Calculations on [Fe(NH3)3(H2O)3]3+ = [Fe(NH3)3(OH)(H2O)2]2+ + H+ (aqueous) with r2SCAN-D4/SMD//B3LYP-D4 with 12 explicit outer waters (remark: the same calculation in ωB97M-V/SMD missed its lab check; the method's mean absolute error on like measurements is 2.6 log units) yield a negative base-10 logarithm of the acid dissociation constant at 25 °C of -0.4.

With LAK on r2SCAN geometries, we obtain for a Zn atom (neighbours O at 1.93, 1.94, 1.95 and 2.05 Å; nearest metal Zn at 2.86 Å; 5.04 Å from the defect) at an O vacancy (charge +1; the missing O was bonded to 2 Ga and 1 Zn; nearest metals Ga at 1.8 Å, Zn at 2.1 Å, Ga at 2.6 Å, Zn at 3.2 Å and Ga at 3.5 Å) in amorphous oxide of Ga and Zn in the atomic ratio 1:1 (remark: a learned potential made the glass; this form is never the stable one in HSE06) a local s spin magnetization inside the PAW sphere of 0.003 electrons, a p component of the local spin magnetization in the PAW sphere of 0.004 electrons and a d component of the site-projected spin magnetisation (PAW sphere) of 0.004 electrons.

With ωB97M(2)//PBE0-D3(BJ), we obtain for the gas-phase reaction BF2Cl → BFCl + F (remark: not checked against measurements) a reaction enthalpy for bond cleavage at 298 K of 700.1 kJ mol⁻¹.

With r2SCAN, we obtain for a free-standing (111) slab, 3.01 nm thick, of AlRu [Pm-3m] (35 atomic layers, both faces Al-terminated, 300 K, current along [10-1], by projection on atomic spheres) a relative contribution of atomic layer 7 from the top (aluminum) to the ballistic conductance of 0.1 %, a relative contribution of atomic layer 8 from the top (ruthenium) to the ballistic conductance of 5.6 %, a relative contribution of atomic layer 9 from the top (aluminum) to the ballistic conductance of 0.2 %, a relative contribution of atomic layer 10 from the top (ruthenium) to the ballistic conductance of 6.1 %, a relative contribution of atomic layer 11 from the top (aluminum) to the ballistic conductance of 0.2 % and a relative contribution of atomic layer 12 from the top (ruthenium) to the ballistic conductance of 5.7 %.

With LAK + Boltzmann transport with a constant mean free path, we obtain for alpha-CTa2 [P-3m1] (r2SCAN structure) (remark: not checked against measurements) an orbital MR (B ⊥ I, Bλ = 100 T nm, three-axis average) of 1.6 %, an orbital MR (B ⊥ I, Bλ = 1000 T nm, three-axis average) of 69 %, a three-axis-averaged longitudinal orbital magnetoresistance at Bλ = 100 T·nm of 1.1 % and a three-axis-averaged longitudinal orbital magnetoresistance at Bλ = 1000 T·nm of 38 %.

Calculations on clean Al-terminated NiAl(111) surface (CsCl-type structure) (primitive surface cell) with r2SCAN + Boltzmann transport (remark: this method missed its lab check on pure metals) yield a 1 - p (0 for a specular surface) of 0.781, a (ρ − ρ_bulk)·d per surface of a thick film of 12.32 μΩ cm nm, a non-specularity 1 − p of electron scattering, unrelaxed geometry (0 if specular) of 0.785 and a thickness-normalized surface resistivity contribution, Δρ·t per surface, thick film, hypothetical perfectly diffuse surface of 15.79 μΩ cm nm.

Calculations on a slab model of the orthorhombic Pca21 ZrO2 (011) surface (free-standing, 8 cation layers) (polar axis c, 1×2 cell, with 1 × (OH⁻ added on the positive face and H⁺ added on the negative face) per 76 Å² cell) with r2SCAN+rVV10 (remark: not checked against measurements; includes the effect of the field from its faces' net charge) yield a slab energy in excess of the bulk crystal and free H2O at 0 K, divided by the total area of both surfaces of 1.588 J/m² and a relative energy (references: bulk monoclinic P21/c and free H2O, 0 K) of 503.6 meV per cation.

Calculations on atomic N adsorbed on Si/Ti-terminated C54-TiSi2(131) (axes a < b < c) with rev-vdW-DF2 (remark: this method missed its lab check) yield an energy of formation from NH3(g) and H2(g) of -0.78 eV.

Calculations on Si3H8 adsorbed on Si-terminated ZrSi2(021) (axes c < a < b) with optB88-vdW//rev-vdW-DF2 (remark: the same calculation in rev-vdW-DF2 missed its lab check; a pose with a barely broken bond is lower; some starts fell apart, so it may be short-lived) yield an adsorption energy, with more negative values meaning stronger binding of -0.83 eV and an energy of formation from SiH4(g) and H2(g) of -0.63 eV.

With LC-ωPBE-D3(BJ)/SMD//B3LYP-D4 with no outer waters, we obtain for the aqueous conversion of [TaO(NH3)(OH)3(H2O)] (distorted octahedral, singlet) to [Ta(NH3)(OH)5] (octahedral, singlet) (balanced by liquid water) (remark: not checked against measurements) a standard Gibbs energy difference (products − reactants) at 25 °C of -9.7 kJ mol⁻¹.

Calculations on H-for-O substitution in the amorphous HfO2 layer of an Ru(0001)-electrode stack (1.0 Å from the electrode's outer plane at interface 1, at a site bonded to 3 Hf + 1 Ru, 10.5×10¹³ per cm²) with PBEsol (remark: one site in one model; the defect moves or rebonds away from this site; not checked against measurements) yield an E_form (E_F = electrode Fermi level, μ referenced to molecular H2 and O2) of 3.25 eV.

Calculations on the gas-phase reaction Al(vinyl)3 → AlH(vinyl)2 + C2H2 with transition-state theory on ωB97M(2)//PBE0-D3(BJ) (remark: not checked against measurements) yield a log10 of the high-pressure-limit unimolecular rate constant k∞ in s⁻¹ at 200 °C of -8.8, a log10 of the high-pressure-limit unimolecular rate constant k∞ in s⁻¹ at 300 °C of -4.8 and a log10 of the high-pressure-limit unimolecular rate constant k∞ in s⁻¹ at 400 °C of -1.9.

With HSE06, we obtain for Sn on B's site beside Cl on N's site in free-standing monolayer h-BN (remark: depends on the cell's size; not checked against measurements) a complex binding energy (neutral defects, isolated defects minus complex) of 3.81 eV.

With r2SCAN, we obtain for hydrogen-occupied oxygen vacancy (one H) in amorphous InGaZnO4 (charge -1, with H bonded to Zn at 1.66 Å, In at 2.03 Å, and 2.49 Å from the nearest O) (remark: a learned potential made the glass; this method's wavenumbers just missed their lab check) a frequency of the highest harmonic H mode of 1487 cm^-1 and a Bader charge of H of -0.49 e.

Calculations on Nb4O5 [P42/nmc] with rev-vdW-DF2 (remark: not checked against measurements; open d shells are described poorly without a U) yield a formation enthalpy of -2.33 eV/atom.

With PBEsol, we obtain for the band of the antisymmetric Hf-O stretch of O bonded to three Hf (mixed with the antisymmetric Hf-O stretch of O bonded to two Hf; skeletal bend at Hf bonded to seven O; one mode per cell) at the reacting site before the step (O)2HfCl2* + H2O → (O)2HfCl(OH)* + HCl (earlier: HfCl4 binds at O-H and loses Cl as HCl, then the grafted group loses Cl as HCl to another O-H) on hydroxylated m-HfO2(-111) (2.3 terminal OH and 2.3 μ-OH per nm²) (1.3 nm² cell) an average length of the stretching bonds of 2.048 Å.

With PBE0-D3(BJ)//ωB97X-D3(BJ), we obtain for gaseous (CH2SiCl2)2 (name: 1,1,3,3-tetrachloro-1,3-disilacyclobutane) (remark: not checked against measurements) an anion VDE of 2.83 eV.

Measurements on CNb (Fm-3m) find a formation enthalpy of -141 kJ/mol. Calculations on rocksalt CNb with optB88-vdW//rev-vdW-DF2 (remark: not checked against measurements) yield a formation enthalpy of -0.60 eV/atom.

Calculations on the removal of one surface atom as SiCl4(g) on (0001) surface of 4H-polytype SiC after Cl displaces 6.1 OH per nm² from an adlayer of one OH on each top Si (0.98 nm² cell) with RPBE//r2SCAN+rVV10 (remark: not checked against measurements; an upper bound; on the hexagonally stacked one of this polytype's two terraces; the starting surface has a lower form) yield a lowest-energy removal cost among the sites examined, any ligands taken off the surface of 5.13 eV.

With r2SCAN, we obtain for Y-doped layered hexagonal Al0.75Sc0.25N (8.33% of cation sites, layers held flat) (clamped to the wurtzite phase's (0001) plane at -1% biaxial strain, one quasi-random Al32Sc12Y4N48 cell) (remark: not checked against measurements) an a-axis length of 3.254 Å and a lattice constant c of 4.650 Å.

With ωB97M-V/SMD//B3LYP-D4, we obtain for the third intermediate in the aqueous cleavage of the Si-Ge bond of Si(OSiH3)2(GeH3)-GeH3 (a cluster model of SiGe under its native oxide) by F⁻ (3 further explicit waters, etchant at 1 mol/L, associative path; at this point: with the bond broken and a new group on the center) an intrinsic atomic orbital (IAO) charge on the Si center of 1.56 e, a leaving Ge atom charge (IAO) of -0.38 e and a WBI of the newly formed Si–F bond of 0.48.

Calculations on the Zr–Au pair (neutral atoms, isolated) (lowest electronic state found, relative to the separate atoms) with scalar-relativistic r2SCAN (remark: not checked against measurements; r2SCAN's free Zr atom has a configuration that isn't the lowest in CCSD(T)) yield an interaction energy at a separation of 1.8 Å of 4.622 eV, an interaction energy at a separation of 2 Å of -0.156 eV and an interaction energy at a separation of 2.2 Å of -2.229 eV.

Calculations on aluminum and tungsten co-doped tetragonal-phase ZrO2 (P42/nmc), at 6.25% and 3.12% of cation sites, respectively (stress-free, one quasi-random Zr29Al2WO64 cell) with r2SCAN+rVV10 (remark: this method missed its lab check; the tetragonal cell is distorted, and is tetragonal only on average) yield a one third of the trace of the static dielectric tensor at fixed strain of 39.8, a minimum principal value of the static relative permittivity tensor at fixed strain of 18.7, an ε_2^S (static, ε_1^S ≤ ε_2^S ≤ ε_3^S, principal values) of 43.4 and a greatest principal value of the static relative permittivity tensor at zero strain change of 57.4.

Calculations on Mg replacing Al in Al3Ni2 [P-3m1] (the 1a Al site) with LAK + defect scattering theory (remark: not checked against measurements) yield an average residual resistivity per at.% over crystal directions, dilute limit of 1.83 μΩ cm per at.%.

With G₀W₀@r2SCAN + r2SCAN+rVV10 relaxation energies, we obtain for In on As's site in monoclinic As2Se3 [P21/c] (on the 4e site with 3 Se neighbours at a mean 2.42 Å) (remark: a charge may not be stable; a lower state may be missing; not converged with the cell's size; not checked against measurements) a double acceptor level (-/2-) above E_v of 1.94 eV.

Calculations on zincblende GaN with 33.3% Sc cation substitution (stress-free, one quasi-random Ga32Sc16N48 cell) with r2SCAN+rVV10 (remark: not checked against measurements) yield an energy above the wurtzite phase of 29.8 meV per formula unit.

Calculations on the gas-phase dissociation ClNO2⁻ (much stretched) → NO2⁻ + Cl with ωB97M-V//ωB97X-D3(BJ) (remark: not checked against measurements) yield a dissociation energy D_0 of 1.74 eV.

Calculations on the F_O defect in a-In-Ga-Zn-O with a cation ratio of In:Ga:Zn = 3:1:1 (at an O site originally bonded to Zn at 1.92 Å, In at 2.06 Å, In at 2.08 Å) with r2SCAN (remark: a learned potential made the glass; not checked against measurements; one site in one model; the ion has left its site, so it's more like an interstitial near a neutral vacancy; in a larger cell the conduction band may take its electrons) yield a transition level (+/-) below E_c of -0.70 eV.

With r2SCAN+rVV10, we obtain for the F atom adsorbed on a clean rutile SnO2(110) slab (coverage 0.78 per nm²) (remark: not checked against measurements; the gap nearly closes, so it's sensitive to the cell and method; depends on the slab's thickness) an E_ad (negative values indicate attraction to the surface) of -2.60 eV and an E(adsorbate/surface) − E(surface) − ½E(F2) of -1.74 eV.

Calculations on the gas-phase formation of SiHCl(CH3)2 and CH4 from SiH(CH3)3 and HCl by protonolysis with r2SCAN-D4//ωB97X-D3(BJ) yield a Δ_rH(298 K) of -111.1 kJ mol⁻¹.

With ωB97M-V without VV10//ωB97X-D3(BJ), we obtain for gaseous ZnMe(OSiMe3) (name: methyl(trimethylsiloxo)zinc) (remark: not checked against measurements) an isotropic static electronic polarizability of 15.3 Å³.

With transition-state theory on rev-vdW-DF2//r2SCAN+rVV10, we obtain for the reaction [C5H6O2]H* + Hf(NMe2)4 → [C5H6O2]Hf(NMe2)3* + HNMe2 (Hf(NMe2)4 = tetrakis(dimethylamido)hafnium) at a full inhibitor layer of acetylacetone (enol) (bound by Hacac → C5H7O2* + ½ H2; 2.5 per nm²), less one molecule per cell, on bare ruthenium(0001) (1.57 nm² cell, gas at 10 Pa) (remark: not checked against measurements; a higher saddle may lie on the way; an unconfirmed saddle; the separated products may be too high; with estimated vibrations) a log10(net TOF / s⁻¹) at 150 °C, without competing reactions of 1.1, a log10(net TOF / s⁻¹) at 250 °C, without competing reactions of -0.4 and a log10(net TOF / s⁻¹) at 350 °C, without competing reactions of -1.4.